[r2SCAN+rVV10] K4SmHo3Se8 [R-3m]: volume = 28.5 A^3/atom
[r2SCAN] Zr2Ti5Ni2Zn [P4/mbm]: intensity reflection coefficient at 450 nm = 53 %, intensity reflection coefficient at 550 nm = 59 %, intensity reflection coefficient at 633 nm = 58 %, intensity reflection coefficient at 650 nm = 58 %
[r2SCAN] HoNi4B [P6/mmm]: bulk modulus B_0 = 179 GPa
[r2SCAN] La3Pt2Cu4 [C2/m]: interband part of Im ε(ω) at a photon energy of 0.5 eV = 53, interband part of Im ε(ω) at a photon energy of 0.75 eV = 42, interband part of Im ε(ω) at a photon energy of 1 eV = 36, interband part of Im ε(ω) at a photon energy of 1.25 eV = 27, interband part of Im ε(ω) at a photon energy of 1.5 eV = 18, interband part of Im ε(ω) at a photon energy of 2 eV = 9.8
[r2SCAN] Ba2Au3Zn4Sn [P-4m2]: bare intraband plasma frequency ħω_p = 3.81 eV, lowest unscreened intraband plasma energy over electric-field directions = 2.31 eV, position of the lowest plasmon resonance = 10.26 eV, Q_LSP (−ε′/ε″) at 633 nm = 0.48, α_s (opaque sample) = 35 %, visible light transmittance of a 10 nm film = 24 %
[r2SCAN] Ca2Ir3Zn [R-3m]: magnitude of the Ir spin magnetic moment with spin-orbit coupling = 0.00 μ_B
[r2SCAN] π-Mg3FeAl9Si5: rigidity modulus = 53.7 GPa, tensile modulus = 134 GPa, Poisson's ratio = 0.25, density = 2.89 g/cc, bulk modulus = 90.2 GPa, universal anisotropy index (5G_V/G_R + K_V/K_R − 6) = 0.55
[r2SCAN+rVV10] BaCaNi [C2/m]: Bader volume averaged over Ba sites = 38.2 Å³, Bader volume averaged over Ca sites = 35.3 Å³, Bader volume averaged over Ni sites = 30.3 Å³
[r2SCAN] Cs2Sn(PO4)2 [P-3]: zz component of the Cs electric-field-gradient tensor in its principal axis system = 0.43 ×10²¹ V/m², asymmetry parameter of the electric field gradient at Cs = 0.00, Cs NQCC (absolute value) = 0.035 MHz, highest ν_NQR(Cs) = 0.008 MHz, zz component of the Sn electric-field-gradient tensor in its principal axis system = 1.69 ×10²¹ V/m², asymmetry parameter of the electric field gradient at Sn = 0.00
[r2SCAN+rVV10] NH4NiMoSe4 [P1]: average spin moment per Ni atom including induced moments = 1 μ_B
[r2SCAN] HfGeTe [P4/nmm]: Hf 5d orbital occupancy per atom = 3.0, Ge 4s orbital occupancy per atom = 1.3, barycentre of the filled part of the Ge 4s band referenced to the Fermi energy = -8.85 eV, Ge 4p orbital occupancy per atom = 2.8, Te 5s orbital occupancy per atom = 1.7, barycentre of the filled part of the Te 5s band referenced to the Fermi energy = -11.60 eV
[r2SCAN] La2Ag2In3 [C2/m]: formation enthalpy = -0.47 eV atom⁻¹
[r2SCAN] GaTiV3Se8 [R3m]: elastic stiffness C11 = 116 GPa, elastic stiffness C12 = 35.4 GPa, elastic stiffness C13 = 31.2 GPa, elastic stiffness C33 = 121 GPa, elastic stiffness C44 = 33.9 GPa, elastic stiffness C14 = 7.1 GPa
[r2SCAN+U] BaYbCo4O7 [Cc]: VB effective density of states at 300 K = 3.4e+20 cm^-3, separation of the two highest valence bands in the VBM spin channel = 0.05 eV, ΔE to VB top of opposite spin = 0.04 eV
[r2SCAN+rVV10] Ba3La3ScSe8 [R-3m]: volume = 32.3 A^3/atom
[r2SCAN] TaAuZn2 [P4/mmm]: volume = 15.7 A^3/atom
[r2SCAN] TiV3 [Fm-3m]: volume-normalised absorption cross-section of a small spherical particle in water over 400–700 nm = 12 μm²/μm³, volume-normalised absorption cross-section of a small spherical particle in water over 700–1350 nm = 5.3 μm²/μm³
[HSE06] BaNiNp2S4 [Cmcm]: calculated energy gap for one spin direction = 1.07 eV
[r2SCAN+U] CuSeO4 [C2/c]: volume = 14.2 A^3/atom
[r2SCAN] Sr3Al2MoO9 [P-3m1]: m_n* parallel to the (001) plane = 1.2 mₑ, electron effective mass along c = 2.9 mₑ
[r2SCAN] ordered Rb0.5Li3.5SiO4 [C2/m]: CBM effective mass = 0.58 mₑ
[r2SCAN] La2Rh5Ge4 [Fmmm]: volume = 18.6 A^3/atom
[r2SCAN] AgCrSe2 [R-3m]: Pugh's ductility index (B/G) = 3.80, longitudinal sound velocity = 3.93 km/s, shear-wave speed c_s = 1.73 km/s, v_m = 1.96 km/s, Debye temperature = 215 K, minimum lattice thermal conductivity = 0.56 W/(m K) [experiment: AgCrSe2 (R3m): longitudinal speed of sound 3.651 km/s (295 K, ultrasonic pulse-echo), transverse speed of sound 1.783 km/s (295 K, ultrasonic pulse-echo), mean speed of sound 2.003 km/s (295 K, Debye average of pulse-echo speeds of sound), Debye temperature 172 K (polycrystal, from elastic constants, from pulse-echo speeds of sound at room temperature)]
[r2SCAN+rVV10] RbNa2MnS4 [I-42m]: electron density-of-states effective mass = 3.6 mₑ, effective density of states in the conduction band at 300 K = 1.7e+20 cm^-3, energy offset of the next same-spin conduction band = 0.09 eV, hole effective mass = 8.2 mₑ, hole density-of-states effective mass = 12 mₑ, VB effective density of states at 300 K = 9.9e+20 cm^-3